First-principles data

With MS-PBEl, we obtain for neutral N at an interstitial site (N_i) in C1 Ca1 La2 Sn1 (space group P4/mmm) (30-site supercell) an average DOS within approximately ±0.4 eV of the Fermi level of 0.349 states/eV per atom.
With PBEsol, we obtain for Fe3 Pd2 (space group P4/mmm) an average DOS within approximately ±0.4 eV of the Fermi level of 0.863 states/eV per atom, a spin polarization P close to the Fermi level of -40.04 %, an isotropic shear modulus μ (Hill approximation) of 83.68 GPa, a Young's modulus (Voigt–Reuss–Hill average) of 220.7 GPa, a c11 of 352.1 GPa and a c12 of 94.47 GPa.
With r²SCAN, we obtain for Bi substituting for Ni in Ni2GeO4 (space group Fd-3m) (1 in 8) a substitution energy of 3.6 eV.
In the lab, WS2 (P63/mmc) shows a band gap of 1.35 eV (2H, bulk). Calculations on 2H-WS2 with DD-RSH-CAM yield a calculated width of the largest electronic gap close to E_F of 1.615 eV and a calculated HOMO-LUMO gap of 1.615 eV.
Calculations on Al6 Ir1 Si2 (space group P-62m) with mBEEF (remark: doubtful: it includes the strain energy of another functional's geometry) yield a formation energy per atom of -0.3 eV per atom.
With HSE06, we obtain for Ga substituting for Au (14-fold site) in Mg4Au3Cu (space group R-3m) (1 in 12) an average DOS within approximately ±0.4 eV of the Fermi level of 0.263 states/eV per atom.
With rev-vdW-DF2, we obtain for ordered SiSbTe1.5S1.5 (space group P1) a ρ of 4.597 g/cm^3, a mean NN distance of 2.404 Å, a lattice parameter a of 6.799 Å, a lattice parameter b of 6.801 Å, a c lattice constant of 7.938 Å and a mean nearest-neighbor distance d_NN(Te) of 2.539 Å.
In the lab, TiO2 (phase not stated) shows a band gap of 3.1 eV (298 K). Calculations on ramsdellite TiO2 with r2SCAN+rVV10 yield a calculated width of the largest electronic gap close to E_F of 2.984 eV and a calculated HOMO-LUMO gap of 2.984 eV.
Calculations on C1 Ru2 Y1 Zn2 (space group P4/mmm) with HSE06 yield an average DOS within approximately ±0.4 eV of the Fermi level of 0.333 states/eV per atom, an isotropic shear modulus μ (Hill approximation) of 93.74 GPa, a Young's modulus (Voigt–Reuss–Hill average) of 237.4 GPa, a c11 of 385.7 GPa, a c12 of 99.68 GPa and a c13 of 88.24 GPa.
With HSE06, we obtain for C1 N3 Zr6 (space group C2) a volume of 15 Å³ per atom.
Calculations on neutral C at an interstitial site (C_i) in As1 Ga2 Ni9 (space group P4/mmm) (48-site supercell) with r²SCAN yield an average DOS within approximately ±0.4 eV of the Fermi level of 0.620 states/eV per atom, a spin polarization P close to the Fermi level of -16.17 %, a net μ_spin per cell of 3.305 μB and a maximum local spin moment of 0.269 μB.
Measurements on GdNiO3 (Pnma) find a saturation moment per atom of 1.5 μB (powder, in a saturating field, 2 K, magnetization to 14 T). With r²SCAN, we obtain for orthorhombic GdNiO3 a net spin moment of 1.6 μB/atom.
With MACE-MPA-0 (machine-learned potential), we obtain for In substituting for Al (In_Al) (site 2 of 2) in Al1 Ga2 N3 (space group Pm) (site fraction 1/8) a substitution energy of 3.3 eV.
With r2SCAN+rVV10, we obtain for Ir substituting for Pb (Ir_Pb) in β-PbO (space group Pbcm) (site fraction 1/16) a net μ_spin per cell of 1 μB and a maximum local spin moment of 0.544 μB.
With PET-MAD-S 1.6+D3(BJ) (machine-learned potential), we obtain for a sheet of At2Br (space group C2) (1 layer) a formation energy per atom of -0.2 eV per atom.
With SevenNet-0 (machine-learned potential), we obtain for the (11-20) surface of ScAg2InO4 (space group P-3m1) (8.1 Å film) an E_surf of 0.9 J/m².
Calculations on an Ir3 V1(311) slab (space group Pm-3m) (4.6 Å thick) with r²SCAN yield an E_surf of 3.2 J/m².
With r²SCAN, we obtain for the (11-20) surface of Ba2Zn2O2SeTe (space group P3m1) (8.4 Å film) an ionization potential (IP) of 4.4 eV.
Calculations on Ti substituting for Sc (Ti_Sc) in Al2 La1 Sc1 (space group Fm-3m) (site fraction 1/8) with PET-OMat-S (machine-learned potential) yield a substitution energy of 0.9 eV.
Calculations on a Mg1 S1 Se2 Zn2(100) slab (space group I-4m2) (7.9 Å thick) with PBEsol yield an ionization potential (IP) of 6.0 eV.
With r2SCAN+rVV10, we obtain for Ca1 Ge1 P2 Sn1 (space group R3m) a volume of 22 Å³ per atom.
Calculations on Li substituting for Pd (site 2 of 2) in Pd2NiAg3Sn2 (space group Pm) (1 in 8) with r²SCAN yield an average DOS within approximately ±0.4 eV of the Fermi level of 0.433 states/eV per atom.
With r²SCAN, we obtain for a B1 F6 K2(010) slab (space group Cm) (5.2 Å thick) an E_surf of 0.1 J/m².
Calculations on a Ni3 Rh2(001) slab (space group Immm) (12.8 Å thick) with HSE06 (remark: doubtful: it includes the strain energy of another functional's geometry) yield an E_surf of 1.5 J/m².
With r2SCAN+rVV10, we obtain for Ca3 Mn1 N3 (space group Cmcm) a maximum local spin moment of 1.653 μB.
Calculations on the (110) surface of Ti3Ru (space group Fm-3m) (6.6 Å film) with HSE06 yield an average DOS within approximately ±0.2 eV of the Fermi level of 0.452 states/eV per atom, a spin polarization P close to the Fermi level of 5.66 % and a maximum local spin moment of 1.418 μB.
With HSE06, we obtain for P substituting for N (P_N) in N1 Sc1 Zr1 (space group P3m1) (site fraction 1/9) an average DOS within approximately ±0.4 eV of the Fermi level of 0.466 states/eV per atom.
Calculations on a neutral vacant O site (Va_O) (site 1 of 4) in Mg1 O10 P2 V2 (space group C2/m) (30-site supercell, all Δμ = 0 relative to the elemental phases) with vdW-DF-cx (remark: doubtful: it includes the strain energy of another functional's geometry) yield a ΔE_f of 4.7 eV.
Calculations on Cs substituting for Ba (Cs_Ba) in Ba1 Rh2 Zn2 (space group I4/mmm) (site fraction 1/5) with r²SCAN yield a substitution energy of 2.4 eV.
With PBEsol, we obtain for Br1 Cs1 F1 I1 (space group I4/mmm) an isotropic shear modulus μ (Hill approximation) of 5.57 GPa, a Young's modulus (Voigt–Reuss–Hill average) of 15.08 GPa, a highest zone-center phonon frequency of the computed cell of 274.9 1/cm, an E_mix (ref. CsI2F and CsBr2F, both P4/mmm) of -10.32 meV per atom and a ν_VRH of 0.352.
Calculations on Ti6Co2NiPd3 (space group Cmmm) with EAM (force field) yield a bulk modulus K of 131 GPa.
With r²SCAN, we obtain for Zr substituting for Mo (Zr_Mo) in Al2 C1 Mo3 (space group P4_132) (site fraction 1/12) a lattice parameter a of 6.901 Å, a mean dopant-site bond length (CN = 2) of 2.329 Å and a ΔV/V (per-atom volumes) of 2.121 %.